Formula  Symmetry  Case  Functional  Remark  Result  expt.
Al4TiO8  C2/m, No. 12  -  r2SCAN meta-GGA  -  vib. free energy (50 K) 88 meV per atom; vib. free energy (100 K) 88 meV per atom; vib. free energy (200 K) 84 meV per atom; vib. free energy (298 K) 74 meV per atom; vib. free energy (600 K) 12 meV per atom; vib. free energy (1000 K) -122 meV per atom  -
BaSrAg2As2  P-3m1  -  r2SCAN+rVV10  -  u_rms of Ba along c at 298 K 0.095 Å; square root of the mean-square displacement (MSD) of Ba along an axis normal to c at 298 K 0.100 Å; u_rms of Sr along c at 298 K 0.094 Å; square root of the mean-square displacement (MSD) of Sr along an axis normal to c at 298 K 0.103 Å; u_rms of Ag along c at 298 K 0.124 Å; square root of the mean-square displacement (MSD) of Ag along an axis normal to c at 298 K 0.100 Å  -
(C4H8N10)Cl2·2H2O  P-1, No. 2  -  r2SCAN+rVV10  -  vib. free energy (50 K) 197 meV per atom; vib. free energy (100 K) 196 meV per atom; vib. free energy (200 K) 190 meV per atom; vib. free energy (298 K) 179 meV per atom; vib. free energy (600 K) 126 meV per atom; vib. free energy (1000 K) 16 meV per atom  -
Y2Ni2In  Cmmm, No. 65  -  r2SCAN meta-GGA  -  per cent change in a-axis length for a unit-cell volume change of 1 per cent 0.27; axial strain εb (%) at a volume strain of 1% 0.32; percent c-axis strain at 1% volumetric strain 0.41  -
BaHo2CuO5  Pnma  -  r2SCAN meta-GGA  -  vib. free energy (50 K) 52 meV per atom; vib. free energy (100 K) 50 meV per atom; vib. free energy (200 K) 38 meV per atom; vib. free energy (298 K) 17 meV per atom; vib. free energy (600 K) -86 meV per atom; vib. free energy (1000 K) -279 meV per atom  -
Ba4Si2Te5Se3  P1, No. 1  conduction electrons  HSE06 with spin–orbit coupling  -  thermoelectric power at 900 K and a carrier density of 1e+18 cm⁻³ -658 μV K⁻¹; thermoelectric power at 900 K and a carrier density of 1e+19 cm⁻³ -460 μV K⁻¹; thermoelectric power at 900 K and a carrier density of 1e+20 cm⁻³ -264 μV K⁻¹; thermoelectric power at 900 K and a carrier density of 1e+21 cm⁻³ -93 μV K⁻¹  -
SiC  P3m1, No. 156  -  r2SCAN meta-GGA  without LO-TO splitting  highest-frequency Γ mode without LO–TO splitting 944 cm^-1  SiC (3-layer polytype, F-43m): highest zone-centre phonon = 795 cm⁻¹ (Raman)
LaRh(BO3)2  R-3, No. 148  -  r2SCAN meta-GGA  -  total (electronic + ionic) dielectric constant 13  -
C10H8O6Zn  C2/c, No. 15  -  r2SCAN+rVV10  without LO-TO splitting  highest-frequency Γ mode without LO–TO splitting 3210 cm^-1  -
CdPtF6  R-3  electrons  r2SCAN with spin–orbit coupling  -  maximum PF/τ at room temperature 20 ×10¹⁰ W/(m K² s); maximum PF/τ at 600 K 34 ×10¹⁰ W/(m K² s); maximum PF/τ at 900 K 38 ×10¹⁰ W/(m K² s)  -
Mn(SO4)2  C2/m, No. 12  -  r2SCAN+U+rVV10  -  E_f -1.4 eV/atom  -
AgIn(SO4)2  C2/m  electrons  HSE06 with spin–orbit coupling  -  thermoelectric power at 900 K and a carrier density of 1e+18 cm⁻³ -548 μV K⁻¹; thermoelectric power at 900 K and a carrier density of 1e+19 cm⁻³ -351 μV K⁻¹; thermoelectric power at 900 K and a carrier density of 1e+20 cm⁻³ -166 μV K⁻¹  -
Ga2Te3  I4_1md, No. 109  -  r2SCAN+rVV10  -  single-axis rms displacement u_rms (Ga, 298 K) 0.136 Å; single-axis rms displacement u_rms (Te, 298 K) 0.155 Å  -
Ba2ZnHfS5  Cmc2_1, No. 36  -  r2SCAN+rVV10  -  single-axis rms displacement u_rms (Ba, 0 K) 0.040 Å; single-axis rms displacement u_rms (Zn, 0 K) 0.051 Å; single-axis rms displacement u_rms (Hf, 0 K) 0.035 Å; single-axis rms displacement u_rms (S, 0 K) 0.052 Å  -
2H-LiNbS2  -  -  r2SCAN meta-GGA  -  mean longitudinal optical phonon energy 44 meV  -
Tl2SnCl6  Fm-3m, No. 225  -  r2SCAN+rVV10  -  ΔE_hull 0.0 meV per atom; atomisation energy per atom 3.09 eV/atom; D_calc 5.11 g/cm³; heat of formation with spin-orbit effects included -1.264 eV/atom  -